First-principles data

AlNa₃F₆ (No. 148) by r2SCAN+rVV10 -> volume 12.3 Å³/atom; vs observed: AlNa3F6 (P21/c): volume = 11.75 Å³/atom (diffraction)
TaMg₂N₃ (No. 9) by r2SCAN+rVV10 -> volume 10.3 Å³/atom
KLi2Ru2P2 (I4/mmm) by r2SCAN+rVV10 -> volume 20.8 Å³/atom
WO₂Cl₂ (No. 9) by HSE06+D3 -> volume 20.2 Å³/atom
InMg₂Li₂ (No. 160), non-spin-polarized by r2SCAN -> volume 19.7 Å³/atom
TiO₅Se (No. 62) by r2SCAN -> volume 14.9 Å³/atom
Mn₂MgSb₂ (No. 164) by r2SCAN -> volume 24.1 Å³/atom
CsLuI3 (P63/mmc) by r2SCAN+rVV10 -> volume 40.7 Å³/atom
AgCaP (No. 189) by r2SCAN -> volume 19.9 Å³/atom; vs observed: volume = 19.93 Å³/atom (diffraction)
Cs₂GeSe₄ (No. 12) by r2SCAN+rVV10 -> volume 35.6 Å³/atom
Bi₂CuAc (No. 129) by r2SCAN+rVV10 -> volume 28.3 Å³/atom
CsCl-type KH (Pm-3m) by r2SCAN+rVV10 -> volume 18.6 Å³/atom; vs observed: KH (Fm-3m): volume = 23.15 Å³/atom (diffraction)
Pt₄SiH₂ (No. 123) by r2SCAN -> volume 12.3 Å³/atom
LiSbS₂ (No. 166) by PBE -> volume 20.7 Å³/atom
V₂Ta₃K₃O₁₄ (No. 157) by r2SCAN -> volume 13.9 Å³/atom
NaTe (No. 194) by r2SCAN -> volume 32.4 Å³/atom
LiUCl6 (R-3) by r2SCAN+rVV10 -> volume 25.4 Å³/atom
BiMnNa (No. 63) by r2SCAN+rVV10 -> volume 25.1 Å³/atom
RbBi2Br7 (P-1) by r2SCAN+rVV10 -> volume 35.0 Å³/atom
Al₂Pd₂Ba (No. 139) by PBEsol -> volume 21.5 Å³/atom
In₄Mg₃Ca (No. 123) by PBEsol -> volume 23.4 Å³/atom
MgCl₂ (No. 162) by r2SCAN -> volume 21.2 Å³/atom; vs observed: MgCl2 (P-3m1): volume = 22.68 Å³/atom (diffraction)
CuCa₂H₃ (No. 71) by r2SCAN -> volume 14.0 Å³/atom
GaSb by r2SCAN -> volume 28.8 Å³/atom